Calculated properties

| Formula | Space group | Case | Theory | Remark | Result | experiment |
|---|---|---|---|---|---|---|
| In$_{2}$PN | P$\bar{4}$m2, no. 115 | - | PBE | - | volume 20.8 Å³/atom | - |
| ice VIII (water) | I4$_{1}$/amd, no. 141 | +1% biaxial strain parallel to (001) | GW (G₀W₀@PBE) | - | computed band gap 8.56 eV | unstrained H2O (ice, P63/mmc): optical gap 7.4 eV (ultraviolet absorption edge) |
| SiO2 | P6322 | - | SevenNet-0+D3(BJ) (machine-learned potential) | - | volume 15.7 Å³/atom | SiO2 (P3221): volume 12.55 Å³/atom (diffraction) |
| TaW2ReS8 | P2/m | - | r2SCAN+D3(BJ) | - | lattice constant a 5.601 Å; lattice constant b 3.237 Å; lattice constant c 12.18 Å; density 7.542 g/cm³; mean distance to the nearest neighbour 2.417 Å; β of the conventional cell 98.63 ° | - |
| AlMg | R$\bar{3}$m, no. 166 | uniaxial strain ε = -2% along [1$\bar{1}$00] | PBEsol | - | lattice constant c 14.45 Å; density 2.247 g/cm³; mean distance to the nearest neighbour 2.960 Å; shortest distance from Mg to its first shell of neighbours 2.960 Å; longest distance from Mg to its first shell of neighbours 3.056 Å; mean transverse strain 0.502 % | - |
| BaSrTi$_{2}$O$_{6}$ (BST50) | Pm, no. 6 | +1.6% biaxial strain parallel to (100) | PBEsol | doubtful | shortest distance from Sr to its first shell of neighbours 2.678 Å; longest distance from Sr to its first shell of neighbours 2.875 Å | - |
| ordered TiSi$_{0.5}$Ge$_{0.5}$ | Pmmm, no. 47 | uniaxial strain ε = -0.8% along [100] | PBE | - | density of states within about 0.2 eV of the Fermi level 0.585 states/eV per atom | - |
| VNiAs$_{2}$ | Pmn2$_{1}$, no. 31 | uniaxial strain ε = -0.8% along [100] | PBEsol | - | density of states within about 0.2 eV of the Fermi level 0.707 states/eV per atom; spin polarisation near the Fermi level -22.65 %; largest spin moment on one atom 0.648 μB; energy relative to the unstrained cell 0.311 meV/atom; uniaxial stress, positive in tension -0.763 GPa | - |
| Al$_{2}$GaAsSb$_{2}$ | P3m1, no. 156 | -1% biaxial strain parallel to (11$\bar{2}$0) | PBE | - | lattice constant a 4.262 Å; lattice constant c 10.39 Å; density 4.455 g/cm³; mean distance to the nearest neighbour 2.570 Å; shortest distance from Ga to its first shell of neighbours 2.632 Å; longest distance from Ga to its first shell of neighbours 2.658 Å | - |
| Ga3Al3Sb3Bi2As | Cm | at 4.5 GPa | PBE | - | longest distance from Al to its first shell of neighbours 2.698 Å; change in volume -7.988 % | - |
| InCl | I4/mmm | - | LDA (VWN) | - | hole mass (harmonic mean over directions) 0.599 m_e | - |
| TiCu | Amm2 | -3% uniaxial strain along [100], other dimensions held | PBEsol | - | density of states within about 0.2 eV of the Fermi level 1.008 states/eV per atom | - |
| Mg$_{2}$CaAs$_{2}$ | P$\bar{3}$m1, no. 164 | - | SevenNet-l3i5+D3(BJ) (machine-learned potential) | - | bulk modulus 57 GPa | - |
| ordered Ga$_{0.75}$Al$_{0.25}$P | Pmm2, no. 25 | - | PET-OMat-S (machine-learned potential) | - | volume 20.9 Å³/atom | - |
| t-hafnia | - | - | r2SCAN+rVV10 | doubtful: it includes the strain energy of another functional's geometry | energy relative to the fluorite structure -29.55 meV/atom | - |
| ZrSi$_{5}$N$_{8}$ | I$\bar{4}$, no. 82 | -0.75% biaxial strain parallel to (001) | LDA | - | strain normal to the (001) plane 1.151 % | - |
| Al (aluminum) | - | - | PBE | - | volume 16.5 Å³/atom | volume 16.60 Å³/atom (diffraction) |
| TiGeS2Se2 | - | free-standing 2D crystal | PBE | doubtful | density of states within about 0.2 eV of the Fermi level 0.180 states/eV per atom | - |
| Hf$_{3}$Si$_{3}$N$_{8}$ | Imm2, no. 44 | - | MACE-MPA-0 (machine-learned potential) | - | volume 11.8 Å³/atom | - |
| ordered Sn$_{0.2}$Ge$_{0.8}$Te | Cm, no. 8 | uniaxial strain ε = -1.2% along [100] | PET-OMAD-S (machine-learned potential) | - | energy relative to the unstrained cell 0.372 meV/atom; uniaxial stress, positive in tension -0.353 GPa | - |
| TiNaNBr | R3m, no. 160 | +2% (11$\bar{2}$0) biaxial strain, out-of-plane dimension fixed | PBE | - | mean Fermi velocity 1.810 10⁵ m/s; largest spin moment on one atom 1.046 μB | - |
| InMnBaF$_{7}$ | C2/c, no. 15 | - | PBE+U | - | volume 15.3 Å³/atom | - |
| ordered Mg$_{0.5}$Cd$_{0.5}$Se | P3m1, no. 156 | - | LDA | doubtful | static permittivity 8.6 | - |
| Pt2PdRuGe2Si2 | Pm | - | AM05 | doubtful: it includes the strain energy of another functional's geometry | energy of formation -0.57 eV/atom | - |
| Ni$_{3}$Pd$_{3}$FeMn | P$\bar{4}$m2, no. 115 | -1% biaxial strain parallel to (001) | PBEsol | - | density of states within about 0.2 eV of the Fermi level 0.684 states/eV per atom; spin polarisation near the Fermi level -39.09 %; largest spin moment on one atom 3.647 μB; energy relative to the unstrained cell 2.094 meV/atom; mean in-plane stress, positive in tension -2.598 GPa | - |
| ordered Si$_{0.5}$Ge$_{0.5}$ | P6$_{3}$/mmc, no. 194 | - | MACE-MPA-0 (machine-learned potential) | - | shear modulus (Hill average) 21.51 GPa; Young's modulus (Hill average) 58.99 GPa; energy relative to the P3m1 structure 334.4 meV/atom | - |
| Ti$_{2}$MgSrO$_{6}$ | I4mm, no. 107 | - | r²SCAN | - | volume 12.7 Å³/atom | - |
| ordered Al$_{0.75}$Ga$_{0.25}$N | Pm$\bar{3}$m, no. 221 | +0.75% biaxial strain parallel to (001) | PBEsol | - | static permittivity 24.6 | - |
| InB$_{2}$N$_{3}$ | P3m1, no. 156 | - | HSE06 | - | computed band gap 0.61 eV | - |
| zinc-blende NbN | F-43m | - | PBE | doubtful: it includes the strain energy of another functional's geometry | energy relative to the rocksalt structure 250.4 meV/atom | - |
| ordered NiSi$_{0.25}$Ge$_{0.75}$ | Pm, no. 6 | -0.8% biaxial strain parallel to (100) | r²SCAN | - | volume 12.8 Å³/atom | - |
| Na$_{3}$OCl | Pm$\bar{3}$m, no. 221 | -2% biaxial strain parallel to (111) | PBEsol | - | computed band gap 2.11 eV | - |